First-principles data

GeO2 (Ima2), -2% uniaxial strain along [100] by r²SCAN (remark: without LO-TO splitting) -> maximum zone-center phonon frequency (no LO-TO splitting) 1012 cm^-1 [experiment: unstrained GeO2 (rutile, P42/mnm): highest zone-centre phonon 870 cm⁻¹ (single crystal, nonpolarized backscattering Raman)]
Zr2Si3C5 (Imm2), on the lattice of Ti2Si3C5 by rVV10+SOC -> computed direct band gap 0.585 eV
Hf₅Cd (P4/mmm), +2% [100] uniaxial strain, lateral dimensions fixed by TM -> DOS within ~0.2 eV of EF 1.146 states/eV per atom, strain-induced change in total energy 4.598 meV/atom, axial stress under uniaxial loading (tensile positive) 3.517 GPa
CdHgZn₂Se₄ (P3m1), +6.75% [11-20]/[1-100] shear strain by HSE06 -> lowest zone-center optical phonon frequency (negative if imaginary) 24.20 cm^-1
BaSrAs₂ (P-6m2) by PBEsol -> GH 21.82 GPa, Hill Young's modulus EH 55.27 GPa, elastic tensor component C11 72.04 GPa, elastic tensor component C12 36.29 GPa, elastic tensor component C13 20.71 GPa, elastic tensor component C33 60.77 GPa
Zr₆GaGe (P-6m2) by N12 (remark: doubtful) -> DOS within ~0.2 eV of EF 0.648 states/eV per atom
ScAl₃N₄ (Pm), under biaxial strain of +1% in the (100) plane by HSE06 -> computed direct band gap 4.830 eV
CoRh2Pt (I-4m2), on the lattice of RuRh2Pt by PBEsol -> net magnetic moment μ 0.61 μB per atom
AlB₂N₃ (P-4m2), pressure: 3 GPa by HSE06 -> computed direct band gap 4.714 eV
YScIn (P4/nmm) by AM05 -> DOS within ~0.2 eV of EF 1.497 states/eV per atom
Mo2IrRh (P4/mmm), +2.4% biaxial strain in the (001) plane, other dimensions held by HSE06 (remark: doubtful: differences from other cells or methods may come from unequal k-meshes, smearings or other settings; without LO-TO splitting) -> maximum zone-center phonon frequency (no LO-TO splitting) 186 cm^-1
CsSrH₂F (P4/mmm), under biaxial strain of +1% in the (001) plane by r²SCAN -> volume per atom 22.8 A^3/atom
K2CuCl (Cmcm) by LDA (remark: without LO-TO splitting) -> maximum zone-center phonon frequency (no LO-TO splitting) 255 cm^-1
CoCN2 (P63/mmc), -2% biaxial strain in the (0001) plane by PET-OMAD-S (machine-learned potential) -> volume per atom 8.3 A^3/atom
Heusler Co2FeSn (Fm-3m) by r2SCAN+SOC -> net magnetic moment μ 1.50 μB per atom [experiment: Co2FeSn (Fm-3m): saturation moment per atom 1.295 μB (film, 5 K, magnetometry)]
Mo₂Nb₃N₅ (P-6m2) by PBEsol -> elastic tensor component C33 754.8 GPa, elastic tensor component C44 151.9 GPa, Poisson's ratio (Hill) 0.269, longitudinal sound velocity vl (polycrystalline) 8.384 km/s, S-wave velocity of the polycrystalline material 4.712 km/s, elastic-constant Debye temperature TD 716.1 K
TiRh4Zn2Mg (P4/mmm) by PBEsol -> elastic tensor component C33 250.0 GPa, elastic tensor component C44 101.4 GPa, Poisson's ratio (Hill) 0.308, longitudinal sound velocity vl (polycrystalline) 5.607 km/s, S-wave velocity of the polycrystalline material 2.953 km/s, elastic-constant Debye temperature TD 410.9 K
MnTe (manganese monotelluride) (Cmc2₁), under biaxial strain of +1.2% in the (100) plane by HSE06 -> highest Γ-point phonon frequency of the simulation cell 185.6 cm^-1, maximum local spin moment 4.628 Bohr magnetons, strain-induced change in total energy 1.616 meV/atom, average in-plane stress (σxx + σyy)/2 (tensile > 0) 0.667 GPa [experiment: unstrained MnTe (NiAs type, P63/mmc): ordered moment 5 μB (for Mn)]
Ta2V3W (R-3m) by LDA -> volume per atom 14.9 A^3/atom
HfZr₃N₂ (Amm2) by SevenNet-l3i5 (machine-learned potential) (remark: without LO-TO splitting) -> maximum zone-center phonon frequency (no LO-TO splitting) 476 cm^-1
PdPtSb₂ (P-3m1) by r²SCAN -> product of resistivity and electron mean free path along the c direction 12.11 10⁻¹⁶ Ω m²
Pt2Zn2Si (P-3m1), on the lattice of Pt2Zn2Ge by r2SCAN+SOC -> DOS within ~0.2 eV of EF 0.320 states/eV per atom
Mg₂AsP₇ (P1), under biaxial strain of -1% in the (001) plane by PBEsol0+SOC -> computed band gap 1.57 eV
BaPt₂Al₂ (I4/mmm) by HSE06 (remark: without LO-TO splitting) -> maximum zone-center phonon frequency (no LO-TO splitting) 308 cm^-1